Computed values

LDA gives zinc-blende InP (F-43m, cubic) a bulk modulus B of 70 GPa. In experiments on it, the bulk modulus is 71 GPa (from measured elastic constants).
MACE-MPA-0+D3(BJ) (machine-learned potential) predicts that Ba2TiSiO6 (Fm-3m, cubic) (remark: without LO-TO splitting) has a highest Γ-point phonon frequency of 678 1/cm.
PET-MAD-S 1.6 (machine-learned potential) predicts that ordered Ga0.25Al0.75As (P-3m1, trigonal) has an average volume per atom of 19 Å^3/atom.
PBEsol gives cubic Ag2O (-0.75% uniaxial deformation along [110]) a density of 7.394 g cm⁻³, an average nearest-neighbor distance of 2.037 Å, a shortest O–X distance (X in the first shell) of 2.036 Å, a longest O bond length in the first coordination shell of 2.038 Å and an average transverse strain of 0.393 %. As measured, unstrained Ag2O (Pn-3m) has a density of 7.143 g/cm³.
r²SCAN gives coloradoite (HgTe) (remark: doubtful: it includes the strain energy of another functional's geometry) a relative energy vs. the P3221 polymorph of -51.72 meV per atom.
PBEsol gives ordered ZnS0.5Te0.5 (P-4m2, tetragonal) an average volume per atom of 23 Å^3/atom.
LDA gives AuSn2 (Pbca, orthorhombic) ((001) biaxial strain, ε = -0.75%) a calculated bandgap of 0.0 eV. Measurements on unstrained AuSn2 (Pbca) find a band gap of 0 eV (a metal, no gap).
LAK gives ordered CdSe0.25Te0.75 (Cc, monoclinic) (remark: doubtful: it includes the strain energy of another functional's geometry) a ΔE relative to the Cm ordered structure (42% unlike pairs) of -1.337 meV per atom.